We ran DFT-HSE06 on Cs2NiTeO6 (P-3m1) and found that its unit-cell edge length a is 6.514 Å, its lattice parameter c is 5.062 Å, its crystal density is 4.893 g cm⁻³, its avg. NN distance r_NN is 2.162 Å, its smallest first-neighbour distance of nickel is 1.894 Å and its distance from Ni to its farthest first-shell neighbor is 1.894 Å.
We ran DFT-r2SCAN on 1T-palladium diselenide (P-3m1) (uniaxial [0001] strain of +2.4%) and found that its unit-cell edge length a is 3.745 Å, its lattice parameter c is 5.153 Å, its crystal density is 7.016 g cm⁻³, its avg. NN distance r_NN is 2.525 Å, its smallest first-neighbour distance of selenium is 2.525 Å and its distance from Se to its farthest first-shell neighbor is 2.525 Å. As measured, unstrained PdSe2 (distorted pyrite-type orthorhombic, Pbca) has a density of 6.77 g/cm³.
When Ba2MnSe4 (Fmmm) (-3% uniaxial strain along [100]) is calculated with DFT-r2SCAN (remark: not the ground state), the unit-cell edge length a is 6.934 Å, the b lattice parameter is 6.936 Å, the lattice parameter c is 16.36 Å, the crystal density is 5.452 g cm⁻³, the avg. NN distance r_NN is 2.717 Å and the smallest first-neighbour distance of manganese is 2.406 Å.
We ran HSE06+D3 on carbon ditelluride (Pbcn) (at 2 gigapascals) and found that its unit-cell edge length a is 6.114 Å, its b lattice parameter is 7.878 Å, its lattice parameter c is 7.326 Å, its crystal density is 5.030 g cm⁻³, its avg. NN distance r_NN is 1.896 Å and its average Te-site bond length (first coordination sphere) is 1.896 Å.
When Fe3CoMnNi (P4mm) ((001) biaxial strain, ε = +0.8%) is calculated with DFT-PBEsol, the unit-cell edge length a is 2.826 Å, the lattice parameter c is 8.297 Å, the crystal density is 8.523 g cm⁻³, the avg. NN distance r_NN is 2.419 Å, the smallest first-neighbour distance of manganese is 2.400 Å and the distance from Mn to its farthest first-shell neighbor is 2.437 Å.
We ran DFT-r2SCAN on TaTiSi3C5 (Cm) (+2% uniaxial strain along [001]) and found that its unit-cell edge length a is 10.48 Å, its b lattice parameter is 3.172 Å, its lattice parameter c is 8.154 Å, its crystal density is 5.264 g cm⁻³, its avg. NN distance r_NN is 1.926 Å and its smallest first-neighbour distance of tantalum is 2.067 Å.
We ran HSE06+D3 on alpha-oxygen (O) (uniaxial [010] strain of -1%) (remark: doubtful: two programs disagree under rVV10) and found that its unit-cell edge length a is 6.090 Å, its b lattice parameter is 3.399 Å, its lattice parameter c is 4.311 Å and its avg. NN distance r_NN is 1.209 Å.
We ran DFT-r2SCAN on In3Al2As2Sb3 (Cm) and found that its unit-cell edge length a is 14.57 Å, its b lattice parameter is 4.389 Å, its lattice parameter c is 10.78 Å, its crystal density is 5.062 g cm⁻³, its avg. NN distance r_NN is 2.609 Å and its angle between the a and c axes of the conventional cell is 119.6 degrees.
We ran DFT-r2SCAN on Mg2Ge3ZnS6 (P2/m) (at 6 GPa) and found that its unit-cell edge length a is 6.302 Å, its b lattice parameter is 3.645 Å, its lattice parameter c is 8.929 Å, its crystal density is 4.244 g cm⁻³, its avg. NN distance r_NN is 2.564 Å and its smallest first-neighbour distance of sulfur is 2.556 Å.
When WNb4 (C2/m) is calculated with DFT-r2SCAN, the unit-cell edge length a is 13.47 Å, the b lattice parameter is 4.622 Å, the lattice parameter c is 2.833 Å, the crystal density is 10.56 g cm⁻³, the avg. NN distance r_NN is 2.799 Å and the angle between the a and c axes of the conventional cell is 98.02 degrees.
We ran DFT-r2SCAN on BaZrSe3 (I4/mcm) and found that its unit-cell edge length a is 7.269 Å, its lattice parameter c is 10.78 Å, its crystal density is 5.431 g cm⁻³ and its avg. NN distance r_NN is 2.791 Å.
When Au2CuSn4 (C2/m) (at 1 gigapascals) is calculated with DFT-PBEsol, the unit-cell edge length a is 12.65 Å, the b lattice parameter is 4.261 Å, the lattice parameter c is 5.842 Å, the crystal density is 10.40 g cm⁻³, the avg. NN distance r_NN is 2.707 Å and the average Sn-site bond length (first coordination sphere) is 3.050 Å.
We ran DFT-PBEsol on praseodymium oxysulfide (P-3m1) and found that its unit-cell edge length a is 3.884 Å, its lattice parameter c is 6.680 Å, its crystal density is 6.582 g cm⁻³ and its avg. NN distance r_NN is 2.441 Å. When it is measured, a = 3.973 Å (powder XRD) and the density is 6.16 g/cm³ (hexagonal).
We ran DFT-HSE06 on NaNbS2 (P-6m2) ((0001) biaxial strain, ε = -1%) and found that its unit-cell edge length a is 3.351 Å, its lattice parameter c is 7.187 Å, its crystal density is 4.277 g cm⁻³, its avg. NN distance r_NN is 2.565 Å, its smallest first-neighbour distance of sulfur is 2.483 Å and its distance from S to its farthest first-shell neighbor is 2.483 Å.
When Cr2Co3Ir3 (Fmmm) is calculated with DFT-PBEsol (remark: doubtful), the unit-cell edge length a is 7.140 Å, the b lattice parameter is 7.314 Å, the lattice parameter c is 7.343 Å, the crystal density is 14.85 g cm⁻³, the avg. NN distance r_NN is 2.555 Å and the smallest first-neighbour distance of chromium is 2.555 Å.
We ran r²SCAN+D3(BJ) on HfTe5 (Cmcm) (-1.5% uniaxial strain along [100]) and found that its unit-cell edge length a is 3.931 Å, its b lattice parameter is 14.76 Å, its lattice parameter c is 13.75 Å, its crystal density is 6.801 g cm⁻³, its avg. NN distance r_NN is 2.880 Å and its smallest first-neighbour distance of hafnium is 2.930 Å. Experiment gives HfTe5 (Cmcm) a = 3.974, b = 14.492, c = 13.73 Å (diffraction, on the paper's own axes). Experiment gives unstrained HfTe5 (Cmcm) a density of 6.806 g/cm³ (298 K, pycnometry).
When VPd5Te (P4/mmm) (uniaxial [001] strain of +0.75%) is calculated with DFT-PBEsol, the unit-cell edge length a is 3.869 Å, the lattice parameter c is 7.681 Å, the crystal density is 10.27 g cm⁻³, the avg. NN distance r_NN is 2.722 Å, the smallest first-neighbour distance of vanadium is 2.721 Å and the distance from V to its farthest first-shell neighbor is 2.736 Å.
When gold ((111) biaxial strain, ε = -0.75%) is calculated with DFT-r2SCAN, the unit-cell edge length a is 4.124 Å, the crystal density is 18.65 g cm⁻³, the avg. NN distance r_NN is 2.896 Å, the smallest first-neighbour distance of gold is 2.896 Å, the distance from Au to its farthest first-shell neighbor is 2.937 Å and the out-of-plane strain ε_⊥ for the (111) orientation is 1.334 %. As measured, unstrained Au (Fm-3m) has a density of 19281 kg/m³ (hard drawn). As measured, unstrained Au (fcc, Fm-3m) has a = 4.08 Å.
When MnP-type iridium monosilicide ((001) biaxial strain, ε = +0.5%) is calculated with DFT-r2SCAN, the unit-cell edge length a is 5.573 Å, the b lattice parameter is 3.285 Å, the lattice parameter c is 6.236 Å, the crystal density is 12.82 g cm⁻³, the avg. NN distance r_NN is 2.410 Å and the smallest first-neighbour distance of iridium is 2.410 Å. In the lab, IrSi (Pnma) shows a = 5.558, b = 3.211, c = 6.273 Å (diffraction, on the paper's own axes). In the lab, unstrained IrSi (Pnma) shows a density of 13.065 g/cm³ (X-ray).
When Ru3Co2Al5 (R-3m) (at 6 gigapascals) is calculated with DFT-r2SCAN, the unit-cell edge length a is 4.100 Å, the lattice parameter c is 25.14 Å, the crystal density is 7.567 g cm⁻³, the avg. NN distance r_NN is 2.489 Å, the smallest first-neighbour distance of cobalt is 2.484 Å and the distance from Co to its farthest first-shell neighbor is 2.538 Å.
We ran DFT-r2SCAN on SiGe5O12 (Cm) (at 1.5 gigapascals) and found that its unit-cell edge length a is 12.04 Å, its b lattice parameter is 9.355 Å, its lattice parameter c is 4.765 Å, its crystal density is 3.923 g cm⁻³, its avg. NN distance r_NN is 1.696 Å and its smallest first-neighbour distance of oxygen is 1.603 Å.
When MoCl6 (P-31m) (at 2 gigapascals) is calculated with HSE06+D3, the unit-cell edge length a is 5.889 Å, the lattice parameter c is 5.410 Å, the crystal density is 3.154 g cm⁻³, the avg. NN distance r_NN is 2.269 Å, the smallest first-neighbour distance of chlorine is 2.269 Å and the distance from Cl to its farthest first-shell neighbor is 2.269 Å.
We ran HSE06+D3 on gold(I) cyanide (P6mm) and found that its unit-cell edge length a is 3.553 Å, its lattice parameter c is 5.070 Å, its crystal density is 6.681 g cm⁻³ and its avg. NN distance r_NN is 1.414 Å. When it is measured, a = 3.395, c = 5.08 Å (hexagonal) and the density is 7.122 g/cm³.
When C8H4N2 (P21/c) (at 4.5 gigapascals) is calculated with HSE06+D3, the unit-cell edge length a is 3.521 Å, the b lattice parameter is 6.939 Å, the lattice parameter c is 10.82 Å, the crystal density is 1.645 g cm⁻³, the avg. NN distance r_NN is 1.144 Å and the smallest first-neighbour distance of hydrogen is 1.076 Å. Experiment gives C8H4N2 (P21/c) a = 3.868, b = 7.08, c = 12.127 Å (single crystal, 293 K, single-crystal diffraction, on the paper's own axes).
When RhSn2 (I4/mcm) ((001) biaxial strain, ε = +2%) is calculated with DFT-r2SCAN, the unit-cell edge length a is 6.565 Å, the lattice parameter c is 5.640 Å, the crystal density is 9.299 g cm⁻³, the avg. NN distance r_NN is 2.830 Å, the smallest first-neighbour distance of rhodium is 2.820 Å and the distance from Rh to its farthest first-shell neighbor is 2.834 Å. In experiments on unstrained RhSn2 (C16, I4/mcm), a = 6.41, c = 5.656 Å (phase stable above 500 C). In experiments on unstrained RhSn2 (CoGe2 type), the density is 9.39 g/cm³ (low-temperature form).
We ran DFT-r2SCAN on Co4CuSe8 (F-43m) and found that its unit-cell edge length a is 9.877 Å, its crystal density is 6.418 g cm⁻³, its avg. NN distance r_NN is 2.342 Å, its smallest first-neighbour distance of selenium is 2.335 Å and its distance from Se to its farthest first-shell neighbor is 2.390 Å.
We ran DFT-r2SCAN on Sc4SnAsTe2 (P2/m) and found that its unit-cell edge length a is 7.098 Å, its b lattice parameter is 4.071 Å, its lattice parameter c is 7.136 Å, its crystal density is 5.360 g cm⁻³, its avg. NN distance r_NN is 2.833 Å and its angle between the a and c axes of the conventional cell is 109.2 degrees.
When LiMgPtPb (F-43m) is calculated with DFT-PBEsol, the unit-cell edge length a is 6.566 Å, the crystal density is 10.17 g cm⁻³ and the avg. NN distance r_NN is 2.843 Å.
When SrCa2NP (P4/mmm) is calculated with DFT-r2SCAN, the unit-cell edge length a is 4.737 Å, the lattice parameter c is 5.038 Å, the crystal density is 3.125 g cm⁻³ and the avg. NN distance r_NN is 2.595 Å.
When K4Au2PBi (Amm2) is calculated with DFT-HSE06, the unit-cell edge length a is 6.661 Å, the b lattice parameter is 10.34 Å, the lattice parameter c is 7.623 Å, the crystal density is 4.998 g cm⁻³, the avg. NN distance r_NN is 2.953 Å and the smallest first-neighbour distance of potassium is 3.422 Å.
We ran HSE06+D3 on C4H6O2S2 (P-1) (at 1.5 GPa) and found that its unit-cell edge length a is 5.072 Å, its b lattice parameter is 5.516 Å, its lattice parameter c is 10.40 Å, its crystal density is 1.817 g cm⁻³, its avg. NN distance r_NN is 1.201 Å and its smallest first-neighbour distance of oxygen is 1.014 Å. Experimentally, C4H6O2S2 (P-1) has a = 5.291, b = 5.784, c = 10.625 Å (single crystal, 153 K, single-crystal X-ray diffraction, on the paper's own axes).
We ran DFT-PBEsol on potassium sodium niobate (Cm) and found that its unit-cell edge length a is 8.066 Å, its b lattice parameter is 7.867 Å, its lattice parameter c is 3.966 Å, its crystal density is 4.538 g cm⁻³, its avg. NN distance r_NN is 2.046 Å and its angle between the a and c axes of the conventional cell is 90.26 degrees. As measured, K0.5Na0.5NbO3 (alloy, Amm2) has a density of 4.46 g/cm³ (hot-pressed, dense ceramic).